trigonal GeSi2(11-20) slab (P-3m1, #164), hydrogen-terminated film, 3.9 Å thick
functional: GGA-PBEsol
distance between the slab's top and bottom atomic planes, not counting H: 1.937 Å
d_min (non-H atoms only): 2.342 Å

BaZrO3 (I4/mcm), N substituting for O (site 2 of 2), 16.7% N
functional: revPBE
computed largest spacing between adjacent energy levels near the Fermi level: 1.716 eV
computed E_gap (HOMO-LUMO): 0.000 eV
measured: BaZrO3 (Pm-3m): optical gap = 4.76 eV (assuming an indirect gap, at an unstated temperature, from a Tauc plot of transmission, on a single crystal)

trigonal GaInP2(11-20) slab (P3m1, #156), slab thickness = 4.0 Å
functional: HSE06@PBE
conduction band minimum below the vacuum level: 3.5 eV

orthorhombic Mo3WSe8 (Pmm2, #25), neutral missing Se atom (v(Se)) (site 2 of 4), 24-atom simulation cell
functional: rev-vdW-DF2
average outward relaxation of the first-neighbor shell around the defect: -0.046 Å
maximum host-atom displacement Δr_max: 0.054 Å

rhombohedral Zn3MgO4 (R3m, #160), neutral missing Zn atom (v(Zn)) (site 3 of 3), 32-atom simulation cell
functional: GGA-PBE
average outward relaxation of the first-neighbor shell around the defect: 0.170 Å
maximum host-atom displacement Δr_max: 0.178 Å

triclinic Al6InYO12 (P1, #1)
functional: GGA-PBE
mixing energy relative to InAl3O6 and YAl3O6 in the Cm structure: -0.555 meV per atom

triclinic AlGaAs2 (P1, #1), Sn replacing Ga (Sn(Ga)) (site 1 of 3), on 1 of 6 sublattice sites
functional: DFT-LDA
cell parameter a: 4.022 Å
length of lattice vector b: 6.550 Å
lattice constant c: 10.54 Å
average nearest-neighbor distance at the 4-coordinate dopant site: 2.621 Å
atomic volume change ΔΩ/Ω0: 2.748 %

CoPtGeSi (P21), (100) surface, 9.6 Å film
functional: GGA-PBE
average DOS within approximately ±0.2 eV of the Fermi level: 0.554 states/eV per atom

tetragonal ZrO2(100) slab, slab thickness = 10.8 Å
functional: PBE0@PBE
computed minimum direct band gap: 6.183 eV
measured: ZrO2 (tetragonal, P42/nmc): smallest direct gap = 5.87 eV (film, nanostructure, 5 nm layers in Al2O3 nanolaminate, Al2O3 absorption subtracted, optical transmission and reflection)

Sn2AuAg4In5 (Cm)
functional: r²SCAN
average DOS within approximately ±0.4 eV of the Fermi level: 0.385 states/eV per atom

rhombohedral SnPbSSe(11-20) slab (R3m, #160), slab thickness = 8.5 Å
functional: PBE0@PBE
conduction band minimum below the vacuum level: 3.0 eV

rhombohedral Sb2Se2Te (R3m, #160), neutral missing Sb atom (v(Sb)) (next to 3 Se and 3 Te), 35-atom simulation cell, with respect to the elemental phases
functional: DFT-LDA
remark: doubtful: it includes the strain energy of another functional's geometry
formation energy: 2.3 eV

trigonal WTaS3Se (P3m1, #156), As replacing Se (As(Se)), on 1 of 4 sublattice sites
functional: PBE+D3(BJ)
remark: doubtful
average DOS within approximately ±0.4 eV of the Fermi level: 0.492 states/eV per atom

rhombohedral Cu3InO2(0001) slab (R-3m, #166), slab thickness = 9.8 Å
functional: GGA-PBE
computed VBM–CBM gap: 0.2 eV

tetrataenite (FeNi), (110) slab, slab thickness = 10.5 Å
functional: GGA-PBE
work function φ: 4.3 eV

monoclinic TiHfS2Se2 (P2/m, #10), nanosheet, number of layers: 2
functional: PBE+D3(BJ)
remark: doubtful
average DOS within approximately ±0.2 eV of the Fermi level: 0.104 states/eV per atom

4H-Ge (P63/mmc)
functional: GGA-PBE
mean atomic volume: 24 Å3/atom
measured: Ge (Fd-3m): volume = 22.63 Å³/atom (diffraction)

monoclinic Sn4ZrHfS8Se4 (Cm, #8)
functional: PBE+D3(BJ)
hole effective mass mh* harmonically averaged over directions: 0.357 m_0
mixing energy relative to HfSn2S4Se2 and ZrSn2S4Se2 in the P3m1 structure: 0.109 meV per atom

SnSiGe2 (P63mc), (10-10) surface, 7.1 Å film, hydrogen-capped
functional: GGA-PBEsol
conduction band minimum below the vacuum level: 3.8 eV

NbMn, (010) film, about 11 Å thick ({110} on the underlying cubic axes), with Fe for the outermost Mn
functional: vdW-DF-cx
net spin moment: 0.4 μ_B/atom

hexagonal Na3P(0001) slab (P63/mmc, #194), slab thickness = 13.3 Å
functional: GGA-PBE
mean nearest-neighbour distance: 2.900 Å
slab thickness d between the centres of the outermost atoms: 11.69 Å
minimum distance between any two atoms: 2.869 Å

trigonal GaInSc3Zr (P3m1, #156)
functional: MACE-MPA-0 (machine-learned potential)
G_VRH: 40.24 GPa
Young's modulus E in the Hill approximation: 101.6 GPa
Γ-point frequency of the computational cell's topmost phonon branch: 232.8 1/cm
mixing energy relative to Sc4InGa and Zr4InGa in the P-6m2 structure: 7.531 meV per atom

monoclinic WMoNb2S4Se4 (Pm, #6)
functional: r²SCAN+D3(BJ)
average distance d_avg from W to the 6 nearest atoms: 2.514 Å
average distance d_avg from Mo to the 6 nearest atoms: 2.446 Å

monoclinic Al3In3Sb3PAs2 (Cm, #8)
functional: MACE-MPA-0+D3(BJ) (machine-learned potential)
B0: 59 GPa